{"formula": "Cl", "sg": "Cmce", "case": "at 3 GPa", "xc": "RS-DDH", "calculated smallest direct gap [eV]": 4.929}
{"formula": "CrPt₅", "sg": "Pm", "case": "+2.4% uniaxial strain along [010]", "xc": "HSE03", "calculated band gap [eV]": 0.00}
{"formula": "LiLa₂RuO₆", "sg": "C2/m", "case": "-1.2% biaxial strain in the (001) plane", "xc": "HSE06", "largest spin moment on one atom [μB]": 2.116, "energy relative to the unstrained cell [meV/atom]": 2.828, "mean in-plane stress, positive in tension [GPa]": -2.905, "expt.": "unstrained LiLa2RuO6 (P21/c): ordered moment = 2.2 μB (powder, for Ru, neutron diffraction)"}
{"formula": "Ga₃B₅N₅P₃", "sg": "P3m1", "case": "on the lattice of Al3B5N5P3", "xc": "r2SCAN+D3(BJ)", "mean distance to the nearest neighbour [Å]": 1.858, "mean distance from the Ga site to its first shell of neighbours [Å]": 2.363}
{"formula": "Ba₂CoPtN", "sg": "P4/mmm", "case": "on the lattice of Ca2CoPtN", "xc": "TM", "remark": "doubtful", "net magnetic moment [μB per atom]": 0.02}
{"formula": "C₁₀H₆Br₂AgAt₄N₂", "sg": "P-1", "case": "at 1 GPa", "xc": "rVV10", "remark": "doubtful: the average over energy may be far from the value at the Fermi level itself, and can even change the other way", "density of states within about 0.4 eV of the Fermi level [states/eV per atom]": 0.186}
{"formula": "V₃NbW₂Ag₂", "sg": "Pmm2", "case": "at 3 GPa", "xc": "GGA-PBEsol", "volume [Å³ per atom]": 15.0}
{"formula": "C₁₆H₆N₄O₄", "sg": "P2₁", "case": "at 4.5 GPa", "xc": "r2SCAN+D3(BJ)", "lattice constant a [Å]": 3.403, "lattice constant b [Å]": 8.261, "lattice constant c [Å]": 19.16, "density [g/cm³]": 1.971, "mean distance to the nearest neighbour [Å]": 1.201, "shortest distance from O to its first shell of neighbours [Å]": 1.220}
{"formula": "TiBrI₂", "sg": "Ama2", "case": "+1% uniaxial strain along [010]", "xc": "rVV10", "remark": "doubtful", "volume [Å³ per atom]": 33.3}
{"formula": "InGa3Al4As8", "sg": "C2", "case": "at 4.5 GPa", "xc": "HSE06", "longest distance from Ga to its first shell of neighbours [Å]": 2.438, "change in volume [%]": -5.297}
{"formula": "CaO", "sg": "Pm-3m", "case": "at 6 GPa", "xc": "r²SCAN", "volume [Å³ per atom]": 11.8, "expt.": "CaO (Fm-3m) at ambient pressure: volume = 13.94 Å³/atom (298 K, diffraction)"}
{"formula": "TaTiNb4Ge4", "sg": "P4/m", "case": "+2.25% biaxial strain in the (110) plane", "xc": "GGA-PBEsol", "volume [Å³ per atom]": 16.7}